Simulation summary

AlIn2NAs2 [P3m1] | PET-MAD-S 1.6 (machine-learned potential) (remark: without LO-TO splitting) | maximum zone-center phonon frequency (no LO-TO splitting) 520 cm-1
N [C2221], at 2 GPa | MACE-MPA-0+D3(BJ) (machine-learned potential) (remark: without LO-TO splitting) | maximum zone-center phonon frequency (no LO-TO splitting) 2439 cm-1; vs observed: N2 (Pa-3) at ambient pressure: highest zone-centre phonon = 2328 cm⁻¹ (Raman)
HgPbSrO2ICl [Cm] | MACE-MPA-0 (machine-learned potential) (remark: without LO-TO splitting) | maximum zone-center phonon frequency (no LO-TO splitting) 511 cm-1
MoTi3CN [Amm2] | DFT (PBEsol) (remark: without LO-TO splitting) | maximum zone-center phonon frequency (no LO-TO splitting) 738 cm-1
Ag2Al2Se3Te [C2] | DFT (PBEsol) (remark: without LO-TO splitting) | maximum zone-center phonon frequency (no LO-TO splitting) 348 cm-1
CaHg2ZnS4 [P3m1] | PET-OMAD-S (machine-learned potential) (remark: without LO-TO splitting) | maximum zone-center phonon frequency (no LO-TO splitting) 328 cm-1
Ta2Nb2CN [P3m1], -1% biaxial strain in the (11-20) plane | r2SCAN meta-GGA (remark: without LO-TO splitting) | maximum zone-center phonon frequency (no LO-TO splitting) 658 cm-1
AuIn3As2Te2 [P-4m2], +6.75% shear strain between [110] and [001] | BEEF-vdW (remark: without LO-TO splitting) | maximum zone-center phonon frequency (no LO-TO splitting) 196 cm-1
ZnCaLi2Rb2Se4 [C222] | PBEsol+D3(BJ) (remark: without LO-TO splitting) | maximum zone-center phonon frequency (no LO-TO splitting) 438 cm-1
LuRb2SbTe4 [P2/m] | r2SCAN meta-GGA (remark: without LO-TO splitting) | maximum zone-center phonon frequency (no LO-TO splitting) 151 cm-1
Zr2TiS3Se3 [P3m1] | r2SCAN+D3(BJ) (remark: without LO-TO splitting) | maximum zone-center phonon frequency (no LO-TO splitting) 342 cm-1
Bi2Cu2O2SSe [P4mm], -2.4% strain applied along the [001] axis | r2SCAN+D3(BJ) (remark: without LO-TO splitting) | maximum zone-center phonon frequency (no LO-TO splitting) 432 cm-1
CuRuHfMg [F-43m] | HSE06 hybrid DFT (remark: without LO-TO splitting) | maximum zone-center phonon frequency (no LO-TO splitting) 288 cm-1
Al4YSr [F-43m], +0.5% (110) biaxial strain | r2SCAN meta-GGA (remark: without LO-TO splitting) | maximum zone-center phonon frequency (no LO-TO splitting) 341 cm-1
NbO [Pm-3m] | SevenNet-0 (machine-learned potential) (remark: without LO-TO splitting) | maximum zone-center phonon frequency (no LO-TO splitting) 377 cm-1
Ge3Sn6C [R3m], 3 GPa | PET-OMAD-S (machine-learned potential) (remark: without LO-TO splitting) | maximum zone-center phonon frequency (no LO-TO splitting) 532 cm-1
orthorhombic nickel monogermanide, +0.8% (010) biaxial strain | DFT (PBEsol) (remark: without LO-TO splitting) | maximum zone-center phonon frequency (no LO-TO splitting) 277 cm-1
Ag4Ti3Sc [I4mm] | r2SCAN meta-GGA (remark: without LO-TO splitting) | maximum zone-center phonon frequency (no LO-TO splitting) 278 cm-1
BiTeF [P63mc], -2% biaxial strain in the (0001) plane | DFT (PBEsol) (remark: without LO-TO splitting) | maximum zone-center phonon frequency (no LO-TO splitting) 223 cm-1
W3Ti5 [Cmmm] | DFT (PBEsol) (remark: without LO-TO splitting) | maximum zone-center phonon frequency (no LO-TO splitting) 279 cm-1
Mn2B2Si [Cmmm] | HSE06 hybrid DFT (remark: without LO-TO splitting) | maximum zone-center phonon frequency (no LO-TO splitting) 966 cm-1
Ni3Mo [Pm-3n] | HSE06 hybrid DFT (remark: without LO-TO splitting) | maximum zone-center phonon frequency (no LO-TO splitting) 408 cm-1
TiS2 (titanium(IV) sulfide) [P42/mnm] | HISS (remark: without LO-TO splitting) | maximum zone-center phonon frequency (no LO-TO splitting) 428 cm-1
Mg2SnRb2Te4 [C2/m] | r2SCAN meta-GGA (remark: without LO-TO splitting) | maximum zone-center phonon frequency (no LO-TO splitting) 293 cm-1